cubic Lu4Ru7Ge6 (space group Im-3m), neutral ruthenium-on-lutetium antisite defect (Ru_Lu), 34-atom cell / r2SCAN / density of states N(E) averaged over approximately EF ± 0.4 eV 0.685 states/eV per atom
Tl2ZnF4 (space group I4/mmm), (001) surface, 20.7 Å film / HISS / calculated smallest direct gap 5.412 eV
tetragonal NbW2Mo5 (space group I4/mmm), neutral molybdenum-on-tungsten antisite defect (Mo_W), 32-atom cell / r2SCAN / density of states N(E) averaged over approximately EF ± 0.4 eV 0.473 states/eV per atom
skippenite (Bi2Se2Te) (space group R-3m), phosphorus substituting for selenium (P_Se), 1 in 14 / HSEsol (remark: doubtful: the k-mesh, or the interpolation on it, may be too coarse) / calculated largest spacing between adjacent energy levels near the Fermi level 0.781 eV / total spin moment per cell 1 Bohr magnetons; vs experiment: undoped Bi2Se2Te (alloy, R-3m): band gap = 0.25 eV (ARPES at 10-80 K)
monoclinic Ta5Pt (110) surface (space group C2/m), 6.3 Å film / BEEF-vdW / density of states N(E) averaged over approximately EF ± 0.2 eV 0.881 states/eV per atom
corundum-type V2O3 (space group R-3c), (10-11) surface, 6.0 Å film / PBEsol+SOC / magnetization M 0.80 μB/atom
tetragonal Ti4CoCu3 (space group P4mm), cadmium substituting for copper (Cd_Cu) (next to 2 Co, 6 Cu and 6 Ti), 1 in 12 / PBEsol / density of states N(E) averaged over approximately EF ± 0.4 eV 0.876 states/eV per atom
Ca5Ag (space group P4/mmm), (110) surface, 8.0 Å film / HSE06 / E_vac − EF 2.81 eV
Pd2TeSe6 (space group P-31m), (0001) surface, 4.8 Å film / PBEsol / electron affinity 4.88 eV
orthorhombic AuSbTe2 (space group Cmmm), neutral antimony-on-tellurium antisite defect (Sb_Te), 32-atom cell, from the pure elements / PBEsol (remark: doubtful) / ΔEf -0.11 eV
cubic CoNiAs (space group F-43m) / PBEsol+DMFT / largest local d moment surviving at long times in the paramagnet 0.201 Bohr magnetons / largest equal-time local magnetic moment of any d shell 1.427 Bohr magnetons / quasiparticle mass enhancement 1/Z 1.419
CrPd4 (space group I4/m) / PBEsol (remark: not the ground state) / bulk modulus B 186 GPa
TaPt (space group P4/mmm), (101) surface, 18.4 Å film / HSE12s / E_vac − EF 4.90 eV
trigonal Mg2CdZnSe4 (space group P3m1), aluminum substituting for cadmium (Al_Cd), 1 in 4 / r2SCAN / substitution energy E_sub 0.85 eV
orthorhombic MgAl2 (space group Fddd), germanium substituting for aluminum (Ge_Al) (next to 8 Al and 4 Mg), 1 in 16 / r2SCAN / unit-cell edge length a 5.883 Å / b 5.883 Å / c-axis lattice parameter 24.79 Å / avg. dopant–NN distance (12 neighbors) 2.925 Å / change in average atomic volume 0.203 %
Ru2Co2NiAl5, (11-20)-oriented film, about 8 Å thick (on the ordered crystal's own axes), with Ga for the outermost Al / r2SCAN / density of states N(E) averaged over approximately EF ± 0.2 eV 0.586 states/eV per atom
monoclinic WMo3P6SbAs (space group Cm) / r²SCAN+rVV10 (remark: doubtful: it includes the strain energy of another functional's geometry) / ΔH_mix relative to WMo3P6As2 (Cm) and WMo3P6Sb2 (Cm) 2.648 meV/atom
trigonal Zr3NiCu2Al3 (space group P31m), iron substituting for copper (Fe_Cu), 1 in 6 / r²SCAN+rVV10 / substitution energy E_sub 0.67 eV
tetragonal Au6AgIn2 (100) surface (space group P42/mnm), 13.3 Å film / HSE06 / E_vac − EF 4.45 eV
NiAu2Sn4 (space group C2/m) / r²SCAN+rVV10 / density of states N(E) averaged over approximately EF ± 0.2 eV 0.356 states/eV per atom
orthorhombic CuSnAsS4 (space group Imma) / r²SCAN+rVV10 / calculated largest spacing between adjacent energy levels near the Fermi level 0.279 eV / calculated occupied-unoccupied gap 0.279 eV
trigonal Li2TiF6 (space group P-31m) / PBEsol / total (electronic + ionic) dielectric constant 10.7
Sr2BiI, (11-20)-oriented film, about 10 Å thick (on the ordered crystal's own axes) / PBEsol / electron affinity 2.88 eV
SrAgCu, (11-20)-oriented film, about 11 Å thick, with Cd for the outermost Ag / PBEsol (remark: doubtful) / density of states N(E) averaged over approximately EF ± 0.2 eV 0.488 states/eV per atom